First-principles data

In the lab, Mg3P2 (Pn-3m) shows a volume of 20.75 Å³/atom (diffraction). PBEsol+D3(BJ) gives trigonal Mg<sub>3</sub>P<sub>2</sub> in P-3m1, #164 a volume of 18.5 Å³ per atom. As measured, unstrained SiC (P3m1) has a volume of 10.34 Å³/atom (diffraction). EDIP (force field) gives 21R-SiC ((0001) biaxial strain, ε = +2%) a volume of 10.7 Å³ per atom. CHGNet 0.3.0 (machine-learned potential) predicts that orthorhombic Ga<sub>2</sub>AlN<sub>3</sub> in Immm, #71 (+1% axial strain in the [001] direction) has a volume of 9.5 Å³ per atom. PET-OMat-S (machine-learned potential) gives Hf2InS3 in P-3m1 a volume of 22.3 Å³ per atom. PET-MAD-S 1.6 (machine-learned potential) gives monoclinic Ga<sub>6</sub>SbBi<sub>5</sub> in Cm, #8 a volume of 31.6 Å³ per atom. GFN1-xTB (tight binding) gives rhombohedral WTi<sub>4</sub>C<sub>5</sub> in R-3m, #166 (+1.2% axial strain in the [0001] direction) a volume of 9.6 Å³ per atom. PBE+U+D4 gives monoclinic Rb<sub>2</sub>AuCuO<sub>2</sub> in C2/m, #12 a volume of 25.8 Å³ per atom. PBE gives monoclinic Ti<sub>3</sub>MoSi<sub>4</sub> in Pm, #6 (+3% axial strain in the [010] direction) a volume of 14.8 Å³ per atom. Measurements on unstrained CuInSe2 (I-42d) find a volume of 24.24 Å³/atom (diffraction). PBE+D3 predicts that chalcopyrite CuInSe<sub>2</sub> in I-42d, #122 ((001) biaxial strain, ε = +1.5%) has a volume of 24.6 Å³ per atom. r2SCAN gives rhombohedral InBPSb in R3m, #160 a volume of 21.9 Å³ per atom. PBEsol predicts that SnGe2Te3 in P4/mmm has a volume of 27.7 Å³ per atom. PBE+D3(BJ) predicts that WSSe in P-6m2 has a volume of 18.6 Å³ per atom.